Calculated properties

| Crystal | Space group | System | Method | Remark | Result | experiment |
|---|---|---|---|---|---|---|
| alpha-cristobalite silica | P4_12_12 | at 12 gigapascals | HSE06@PBE | - | calculated band gap 7.91 eV | SiO2 (phase not stated) at ambient pressure: band gap = 9.2 eV |
| AgGaSeTe | P4mm | - | MACE-MPA-0 (machine-learned potential) | without LO-TO splitting | highest zone-center phonon frequency 112 cm-1 | - |
| Nb2AsP | Cm | +2% uniaxial strain along [100] | PET-OMAD-S (machine-learned potential) | - | energy relative to the unstrained cell 3.055 meV/atom; uniaxial stress, positive in tension 3.026 GPa | - |
| YSc2Ga2N5 | R-3m | - | PBE | - | formation energy -1.04 eV/atom | - |
| CoFe3 | P4/mmm | under biaxial strain of -1.5% in the (001) plane | PBEsol | doubtful | energy relative to the unstrained cell 4.395 meV/atom | - |
| ordered SnS1.75Te0.25 | P3m1 | under biaxial strain of -1.5% in the (0001) plane | r²SCAN+D3(BJ) | - | strain normal to the (0001) plane 0.938 % | - |
| Rb2NiTe2 | Immm | +4.5% shear strain between [100] and [010] | LDA | without LO-TO splitting | highest zone-center phonon frequency 259 cm-1 | - |
| VHfTaS6 | P3m1 | under uniaxial strain of +2% in the [1-100] direction | PBE+D3(BJ) | - | net magnetic moment 0.12 μB/atom | - |
| ordered Nb0.5Ta0.5C | P4/mmm | cell parameters taken from VTaC2 | LDA | - | density of states within about 0.2 eV of the Fermi level 0.313 states/eV per atom; mean Fermi velocity 9.003 10⁵ m/s | - |
| Mg3S2Se | I-4m2 | - | PET-OMat-S (machine-learned potential) | - | elastic constant C44 24.84 GPa; Poisson's ratio (Hill average) 0.345; longitudinal speed of sound in a polycrystal 5.477 km/s; transverse speed of sound in a polycrystal 2.664 km/s; elastic Debye temperature 307.6 K | - |
| moschelite (HgI) | I4/mmm | +1.5% uniaxial strain along [100], other dimensions held | r²SCAN+D3(BJ) | - | calculated band gap 1.81 eV | HgI (I4/mmm): band gap = 2.37 eV (at 300 K, by optical absorption, on a single crystal) |
| MgSnAs2 | R3m | -1.5% uniaxial strain along [0001] | MACE-MPA-0 (machine-learned potential) | - | energy relative to the unstrained cell 0.930 meV/atom; uniaxial stress, positive in tension -0.683 GPa | - |
| Nb2CrN3 | Immm | at 3 gigapascals | PBEsol | - | density of states within about 0.2 eV of the Fermi level 0.559 states/eV per atom; spin polarisation near the Fermi level 39.75 %; largest spin moment on one atom 2.383 μB | - |
| yttrium orthoaluminate | Imma | - | PBE | - | mean electron effective mass 0.80 m_e | - |
| Ti3C2Ge | P6_3/mmc | under biaxial strain of -0.75% in the (0001) plane | MACE-MPA-0 (machine-learned potential) | - | volume 12.2 Å³/atom | - |
| Sc4GeTe7 | P-3m1 | - | LDA | - | mean electron effective mass 0.62 m_e | - |